Compound  Space group  Case  Functional  Result  observed
iron gallium silicide (Fe$_{3}$GaSi$_{2}$)  P6/mmm, No. 191  -  HSE06  average volume per atom 14.1 Å^3/atom  -
Li$_{2}$Zn$_{2}$PSb  R3m, No. 160  -  HSE06  formation enthalpy -0.51 eV atom⁻¹  -
ordered Sn$_{0.75}$Si$_{0.25}$O$_{2}$  Immm, No. 71  -  r²SCAN  theoretical energy gap 2.29 eV  -
MnAl  Cmcm  -  r²SCAN  crystallographic density D$_{x}$ 4.744 g/cm³; mean nearest-neighbour (NN) spacing 2.537 Å; lattice parameter along the a axis 2.774 Å; b-axis length 9.904 Å; c 4.174 Å; mean bond length between the Al site and its 2 nearest neighbours 2.573 Å  MnAl (τ (L1_0), P4/mmm): density = 5.2 g/cm³
Mg$_{3}$Zr$_{2}$ intermetallic  R-3m, No. 166  +1% biaxial strain in the (0001) plane  EAM (force field)  E$_{strain}$ 1.872 meV/atom; mean in-plane normal stress in the tension-positive convention 1.287 GPa  -
MgAl2S4  R-3m  -  PBEsol+D3  average volume per atom 20.1 Å^3/atom  MgAl2S4 (Pnma): volume = 19.10 Å³/atom (diffraction)
MgAg$_{2}$SiSe$_{4}$  I-42m, No. 121  +3% uniaxial strain along [001], other dimensions held  TM  E$_{strain}$ 4.566 meV/atom; uniaxial stress σ (positive in tension) 2.001 GPa  -
ZrNiCuSi2  I-4m2  +1.2% uniaxial strain along [100]  r²SCAN  c 9.874 Å; crystallographic density D$_{x}$ 6.427 g/cm³; mean nearest-neighbour (NN) spacing 2.410 Å; shortest Si–neighbor distance in the first coordination shell 2.287 Å; longest Si–X distance (X = first-shell neighbor) 2.311 Å; mean ε$_{trans}$ -0.335 %  -
Ga$_{5}$AlP$_{4}$Sb$_{2}$  Pmm2, No. 25  -0.75% biaxial strain in the (001) plane  HSE06  longest Ga–X distance (X = first-shell neighbor) 2.601 Å; perpendicular strain ε$_{⊥}$ along the (001) normal 0.647 %  -
indium gallium aluminum arsenide (InGa$_{4}$AlAs$_{6}$)  P3m1, No. 156  -  TASK  conduction-band effective mass 0.09 m0  -
SrMgPd$_{2}$Zn intermetallic  I-4m2, No. 119  -  r2SCAN+SOC  density of states within about 0.2 eV of the Fermi energy 0.347 states/eV per atom  -
TiMo$_{3}$CN  Imm2, No. 44  -  r²SCAN  density of states within about 0.2 eV of the Fermi energy 0.465 states/eV per atom; free-carrier plasma energy averaged over all directions 4.099 eV; orientationally averaged ρλ figure of merit 12.09 10⁻¹⁶ Ω m²  -